monoclinic potassium bismuth tungstate (KBiW2O8) [C2/c, #15] / r²SCAN / bulk modulus: 90 GPa
NiAs-type CuSn [P63/mmc] / r²SCAN / bulk modulus: 90 GPa
monoclinic CrAu2 [C2/m, #12] / r²SCAN / bulk modulus: 133 GPa
MgAu7 [Fm-3m] / r²SCAN / bulk modulus: 140 GPa
cubic HfCu4Al [F-43m, #216] / r²SCAN / bulk modulus: 155 GPa
qatranaite (CaZn2(OH)6·2H2O) / r²SCAN / bulk modulus: 36 GPa
orthorhombic Yb3Pd2Ga9 [Immm, #71] / r²SCAN / bulk modulus: 88 GPa
orthorhombic dysprosium aluminate / r²SCAN / bulk modulus: 213 GPa
rhombohedral Ca3Bi2Te6 [R-3m, #166] / r2SCAN+rVV10 / bulk modulus: 34 GPa
hexagonal SrBi2O6 [P6_3/mcm, #193] / r²SCAN / bulk modulus: 84 GPa
triclinic Ba2NiTe4O10Cl2 [P-1, #2] / r2SCAN+U / bulk modulus: 40 GPa
Gd3CCl3 [I4132] / r²SCAN / bulk modulus: 53 GPa
cubic Cr4SnS8 [F-43m, #216] / r²SCAN / bulk modulus: 60 GPa
orthorhombic copper(II) tantalate [Pmmm, #47] / r²SCAN / bulk modulus: 195 GPa
triclinic Sr2P2S6·10H2O [P-1, #2] / r2SCAN+rVV10 / bulk modulus: 28 GPa
Fe2AlB2 MAB phase / r²SCAN / bulk modulus: 231 GPa [measured: bulk modulus 162.4 GPa (298 K, mechanical resonance)]